DFT results

Calculations on HfNbPd [P4/nmm, No. 129] with DFT-PBEsol yield a formation energy per atom of -0.44 eV atom⁻¹.

With DFT-PBEsol, we obtain for Ti2Ge [P4/nmm] (remark: without LO-TO splitting) a highest-frequency Γ mode without LO–TO splitting of 353 cm⁻¹.

Calculations on NaSr2LaSe4 [P2/m] (-1% biaxial strain in the (001) plane) with vdW-DF yield an atomic volume of 30.9 Å^3/atom.

With MS1, we obtain for Sc₂C₃N₆ [C2/m, No. 12] an electron effective mass of 0.92 m0.

Calculations on BaAu₂SnS₂Se₂ [C2, No. 5] with DFT-HSE06 yield a lattice parameter a of 10.57 Å, a lattice parameter b of 8.281 Å, a lattice constant c of 6.690 Å, a calculated density of 6.287 g/cm³, a mean distance to the closest neighbouring atom of 2.486 Å and an angle between the a and c axes of the conventional cell of 128.1 degrees.

Calculations on Fe₄Pt₄AlGa [P2/m, No. 10] with optB86b-vdW yield a DOS near EF (about ±0.4 eV) of 0.781 states/eV per atom, a spin polarisation in the vicinity of the Fermi level of -44.04 % and a maximum local spin moment of 2.601 Bohr magnetons.

With DFT-r2SCAN, we obtain for ordered In₀.₂₅Al₀.₇₅ [C2/m, No. 12] an atomic volume of 18.5 Å^3/atom.

With DFT-HSE06, we obtain for Ca₃Sn₂PbTe₆ [C2/m, No. 12] (under biaxial strain of -0.5% in the (001) plane) a theoretical electronic band gap of 0.73 eV.

With DFT-PBEsol, we obtain for La2RhPd [Amm2] an atomic volume of 23.5 Å^3/atom.

With DFT-r2SCAN, we obtain for Ga₃Al₂P₂As₃ [R3m, No. 160] a formation energy per atom of -0.56 eV atom⁻¹.

Calculations on MgBe₂Zn₂Te₅ [R3m, No. 160] with DFT-PBEsol yield a lowest optical-branch frequency at the BZ center (negative for an imaginary mode) of 26.44 cm⁻¹, an average ε∞ of 7.680, an average κL at 300 K of 9.874 W/mK, a phonon thermal conductivity perpendicular to the c-axis at 300 K of 12.05 W/mK, an isotropic average of the lattice thermal conductivity tensor at 300 K in the absence of isotopic disorder of 10.50 W/mK and a n∞ (orientational average) of 2.771.

Calculations on MgCd₃Se₂Te₂ [Cmm2, No. 35] with DFT-PBEsol yield an electron effective mass of 0.09 m0.

With BEEF-vdW, we obtain for beta-MoSi₂ [P6₂22, No. 180] (under biaxial strain of -2.4% in the (10-10) plane) a lowest optical-branch frequency at the BZ center (negative for an imaginary mode) of 193.9 cm⁻¹.

Calculations on LuAgSSe [R-3m, No. 166] (under biaxial strain of -3% in the (11-20) plane) with r2SCAN+D3(BJ) yield an atomic volume of 21.6 Å^3/atom.

Calculations on NaLi3Be2Te2S2 [Cm] with optB88-vdW (remark: doubtful: it includes the strain energy of another functional's geometry) yield a formation energy per atom of -1.02 eV atom⁻¹.

With GAM, we obtain for Ga5As2Sb3 [Imm2] a formation energy per atom of -0.21 eV atom⁻¹.

Calculations on Lu₃InS₆ [R3, No. 146] with WC yield a formation energy per atom of -1.66 eV atom⁻¹.

Calculations on BaCaGeS₄ [P2₁/m, No. 11] with DFT-r2SCAN yield a hole effective mass (harmonic mean over directions) of 0.798 m0.

Calculations on Li₂PbTe₃ [Imm2, No. 44] with PET-OMat-S (machine-learned potential) yield a formation energy per atom of -0.50 eV atom⁻¹.

With DFT-r2SCAN, we obtain for NaLi₅Cl₃Br₃ [P1, No. 1] a formation energy per atom of -1.93 eV atom⁻¹.

With DFT-r2SCAN, we obtain for ordered Pd₃Te₁.₅Se₀.₅ [R3, No. 146] an atomic volume of 20.9 Å^3/atom.

Calculations on TaMo3Se7Te [P3m1] with optB88-vdW yield a DOS near EF (about ±0.4 eV) of 0.261 states/eV per atom.

Calculations on BaCu₄As₂ [Cmmm, No. 65] with DFT-HSE06 yield a theoretical electronic band gap of 0.00 eV.

Calculations on SrYSn₄ [I-4m2, No. 119] with OFR2 yield a formation energy per atom of -0.41 eV atom⁻¹.

Calculations on Ag₂AuTlTiO₄ [P-42m, No. 111] with HSE12 yield a theoretical lowest direct band-gap energy E_dir of 2.567 eV and a hole effective mass (harmonic mean over directions) of 1.251 m0.

With PBEsol+D3(BJ), we obtain for Al₂Se₅ [I4/m, No. 87] an electron effective mass of 0.57 m0.

With vdW-DF, we obtain for In₃GaAlN₅ [R3m, No. 160] a hole effective mass (harmonic mean over directions) of 0.223 m0.

With DFT (LDA), we obtain for YAgAuIn [I-4m2] (remark: doubtful: it includes the strain energy of another functional's geometry) an YAg₂In–YAu₂In mixing energy (Fm-3m endmembers as reference) of -12.63 meV per atom.

With DFT-PBEsol, we obtain for RbLaSTe [R3m, No. 160] a lowest optical-branch frequency at the BZ center (negative for an imaginary mode) of 64.93 cm⁻¹, an average κL at 300 K of 1.908 W/mK, a phonon thermal conductivity perpendicular to the c-axis at 300 K of 2.271 W/mK, a lattice thermal conductivity parallel to c (300 K) of 1.180 W/mK and an isotropic average of the lattice thermal conductivity tensor at 300 K in the absence of isotopic disorder of 1.925 W/mK.

Calculations on K5CuO4 [C2/m] with DFT-PBEsol (remark: doubtful) yield an average ε∞ of 3.759 and a n∞ (orientational average) of 1.939.

Calculations on In2Ti2O7 [C2/m] (-2% biaxial strain in the (001) plane) with optB88-vdW yield an atomic volume of 13.9 Å^3/atom.

With DFT-r2SCAN, we obtain for ZnCdSe2 [P3m1] (1 + 1 superlattice) a theoretical electronic band gap of 1.24 eV. When ZnCdSe2 (alloy, F-43m) is measured, the band gap is 2.1 eV (experimental value quoted from Adachi's 2009 compilation).